crystal	space group	system	theory	calculated energy band gap [eV]	measured
Pt8GeSi7	Pm	-	GGA-PBEsol	0.00	-
1T-HfSe2	P-3m1	-	HSEsol	0.86	band gap 1.1 eV
L12 Pt3Zn	Pm-3m	+3% uniaxial strain along [001]	GGA-PBEsol	0.00	-
Ge2As2Te5	P-3m1	+0.8% biaxial strain in the (0001) plane	HSE06@PBE	0.44	-
1:2 ordered perovskite Ba3CaTa2O9	-	-	HSE06@PBE	5.08	-
PbZn5S3Se3	P3m1	-	HSE06	1.46	-
AlInGa2O6	R3	-	SCAN	3.27	-
tetragonal perovskite BaTiO3	-	(100) biaxial strain, ε = -0.5%	GW (G0W0 from PBE)	3.36	unstrained BaTiO3 (P4mm): band gap 3.3 eV
double perovskite Ba2ScNbO6	-	-	GW (G0W0 from PBE)	4.12	-
beta-AgI	P63mc	starting from the wurtzite structure	PBE+D3(BJ)	1.37	band gap 2.8 eV
InSbSTe2	-	free-standing 2D crystal	LDA	0.45	-
Ni2Sn	P63/mmc	-	revTPSS	0.00	-
nevskite (BiSe)	-	(0001) biaxial strain, ε = -0.8%	PBE+D3(BJ)	0.00	-
Na3Ag2Cl5	C2/m	under uniaxial strain of -0.75% in the [001] direction	PBE+D3	2.49	-
InGaAl2O6	Pm	-	PBE0@PBE	4.42	-
GeSSe	-	free-standing 2D crystal	HSE06@PBE	0.69	-